[PBEsol] lanthanum yttrium niobium oxide LaY2NbO7 (Cmcm): mean distance from Y to its 4 nearest neighbours = 2.254 Å
[PBEsol] FeCo2 intermetallic (P-6m2), (11-20) face, 4.9 Å film: mean distance to the nearest neighbour = 2.355 Å, distance between the film's outermost nuclei = 3.733 Å, shortest distance between two atoms = 2.338 Å
[MS2] LiB4Ge (Pmmm), Pb substituting for Li, 1 in 4: density of states within about 0.4 eV of the Fermi level = 0.246 states/eV per atom
[LDA] yttrium gallium aluminum nitride YGaAl2N4 (C2/m): calculated smallest direct gap = 1.915 eV
[mBJ] matlockite-type BaFCl, neutral F vacancy (V_F), 24-atom cell: net spin moment of the cell = 1 μB, largest spin moment on one atom = 0.002 μB
[PBE+D3(BJ)] AlGaTeSe (Pm): density = 4.625 g/cm³, mean distance to the nearest neighbour = 2.515 Å, mean distance from Al to its 4 nearest neighbours = 2.532 Å, mean distance from Ga to its 4 nearest neighbours = 2.584 Å
[PBE] CdSiO3 (R32), Li at the Cd position (Li_Cd), 1 in 8: calculated widest gap near the Fermi level = 2.014 eV, calculated gap between filled and empty levels = 0.000 eV; vs expt.: undoped CdSiO3 (P21/c): band gap 5.1 eV (powder, 10 K, synchrotron UV-VUV luminescence excitation edge)
[HSE06@PBE] WTeO6 (R-3), neutral W-on-Te antisite, under +1% of biaxial strain in the (0001) plane (on the ordered crystal's own axes), 32-atom cell: calculated widest gap near the Fermi level = 3.004 eV, calculated gap between filled and empty levels = 3.004 eV